DFT results

Within DFT (r2SCAN), a Mo-for-Ti substitution in ZrTi4N5 [I4/m, tetragonal] (1 in 16) (remark: doubtful: it includes the strain energy of another functional's geometry) is found to have a ΔE_sub of 3.13 eV. The (11-20) surface of GeSb2Se4 [R-3m] (7.6 Å film) was studied in DFT (r2SCAN), where its theoretical bandgap energy equals 0.83 eV. A (001) film of Co (about 14 Å thick, with Rh for the outermost Co) was studied in LDA (VWN), where its density of states within about 0.2 eV of the Fermi energy equals 1.508 states/eV per atom, its electron spin polarization in an energy window around E_F equals -33.35 % and its maximum atom-resolved spin moment equals 1.619 Bohr magnetons. The (100) surface of GeSiO4 [P-421m] (4.4 Å film) was studied in rigid-ion Morse (force field), where its E_surf equals 1.19 J m⁻². Within MACE-MPA-0 (machine-learned potential), a neutral N vacancy (next to 3 Hf and 3 Nb) in Hf2Zr2NbN5 [R3m] (40-atom cell, from the pure elements) is found to have a defect formation enthalpy ΔH_f of 2.07 eV. Within DFT (PBE), SnSiGe2 [P3m1, trigonal] (remark: doubtful: it includes the strain energy of another functional's geometry) is found to have a formation enthalpy of 0.13 eV atom⁻¹. the silicon dioxide(110) surface [I-4, tetragonal] (12.5 Å film) was studied in HSE06@PBE, where its theoretical smallest valence-to-conduction band gap at the same k-point equals 5.573 eV. Measurements on bulk SiO2 (P42/mnm) find an optical gap of 8.75 eV (single crystal, 290 K, optical absorption threshold). Within optB88-vdW, Bi substituting for Te (next to 3 Re) in ReMoS2Te2 [P3m1] (1 in 8) (remark: doubtful: it includes the strain energy of another functional's geometry) is found to have a ΔE_sub of -0.11 eV. A sheet of HfSeTe [P3m1] (1 layer) was studied in DFT (LDA), where its work function φ equals 5.02 eV. Within rev-vdW-DF2, the FeB-type hafnium monosilicide(100) surface (10.2 Å film) is found to have a density of states within about 0.2 eV of the Fermi energy of 0.556 states/eV per atom. CsRb3K2Br6 [Cmmm, orthorhombic] was studied in DFT (PBE), where its volume per atom equals 36.7 Å³/atom. The (100) surface of HfTaNbC3 [Imm2] (9.5 Å film) was studied in DFT (PBEsol), where its E_surf equals 3.66 J m⁻².